Calculated properties

* SnGe3Se4 (P-1): rev-vdW-DF2 ΔHf -0.30 eV per atom
* CaTiO3 (P4mm), on the lattice of PbTiO3: DFT-LDA electron effective mass 0.66 m_0
* chalcopyrite silver aluminium diselenide, (100) biaxial strain, ε = -1.5%: DFT (PBE) mean atomic volume 25.0 Å^3/atom [experiment: unstrained AgAlSe2 (I-42d): volume = 23.83 Å³/atom (diffraction)]
* Zn₂MgS₃ (P3m1), (0001) biaxial strain, ε∥ = +3%, ε⊥ = 0: PBE0 theoretical band gap 4.13 eV
* ZnMgGeO₄ (I2₁2₁2₁), uniaxially strained by +2.4% along [010]: HSE06@PBE theoretical Eg^dir 4.253 eV
* NiFe₃YC (P6/mmm): DFT (PBE) magnetic moment per atom 0.81 μB per atom
* NiPtSi₂ (Pmn2₁), at p = 12 GPa: r2SCAN meta-GGA DOS within ~0.2 eV of EF 0.242 states/eV per atom
* Ga₄Se₃S (P3m1): PET-OMAD-S+D3(BJ) (machine-learned potential) ΔHf -0.56 eV per atom
* perovskite rubidium trifluoromanganate: DFT (PBEsol) theoretical band gap 2.62 eV
* Al₂YLaO₆ (Imm2): DFT (PBE) lowest zone-center optical phonon frequency (negative if imaginary) 18.50 cm-1
* PbRuBa₂O₆ (P4/mmm): DFT (PBEsol) cell parameter a 4.174 angstrom, unit-cell parameter c 8.409 angstrom, density 7.696 g/cm^3, average nearest-neighbour interatomic distance 2.195 angstrom, shortest Ba–neighbor distance in the first coordination shell 2.881 angstrom, distance from Ba to its farthest first-shell neighbor 3.046 angstrom
* Rb2KVF6 (Fm-3m): WC DOS within ~0.2 eV of EF 0.755 states/eV per atom, spin polarization P close to the Fermi level 100 %, maximum local spin moment 1.494 μ_B